Calculated properties

With LAK, we obtain for the (001) surface plane of lead cadmium sulfide Pb<sub>2</sub>CdS<sub>3</sub> (Immm) (6.1 Å thick) an EA of 4.29 eV.
With r2SCAN, we obtain for a thin (110)-oriented layer of francium thallium chloride FrTlCl<sub>3</sub> (thickness ≈ 8 Å) an EA of 4.41 eV.
With MACE-MPA-0+D3(BJ) (machine-learned potential), we obtain for ZrSn<sub>3</sub>S<sub>7</sub>Se (Pm) a bulk modulus B<sub>0</sub> of 39 GPa.
Calculations on substitutional In on the Bi site (In<sub>Bi</sub>) (next to 1 Bi, 6 Ca and 1 Zn) in Ca<sub>2</sub>Zn<sub>2</sub>Bi<sub>3</sub> intermetallic (P-1) (sublattice concentration 1/12) with HSE06 yield a DOS within ~0.4 eV of E<sub>F</sub> of 0.136 states/eV per atom.
Calculations on a neutral Li vacancy (V<sub>Li</sub>) in a sheet of Li<sub>2</sub>TeI<sub>6</sub> (63-atom cell, chemical potentials of the pure elements) with HSE06 (remark: doubtful: it includes the strain energy of another functional's geometry) yield a formation enthalpy of 3.91 eV.
Calculations on substitutional S on the Cl site (S<sub>Cl</sub>) (site 1 of 2) in cesium silver lead chloride Cs<sub>2</sub>AgPbCl<sub>6</sub> (I4/m) (sublattice concentration 1/18) with optPBE-vdW yield a DOS within ~0.4 eV of E<sub>F</sub> of 0.300 states/eV per atom.
Calculations on a neutral Pt vacancy (5-fold site) in Y2MnPt3Al4 (P-4m2) (30-atom cell, from the pure elements) with MACE-MPA-0 (machine-learned potential) yield a formation enthalpy of 3.22 eV.
Calculations on P substituting for Se in Ga2SeTe2 (Cc) (1 in 6) with r²SCAN+D3(BJ)-ATM yield a computed largest E<sub>g</sub> near the Fermi energy of 0.571 eV and a computed gap between the highest occupied and lowest unoccupied levels of 0.571 eV. Experimentally, undoped Ga2SeTe2 (defect zincblende, vacancies without long-range order, F-43m) has a band gap of 1.27 eV (optical transmission and reflectance).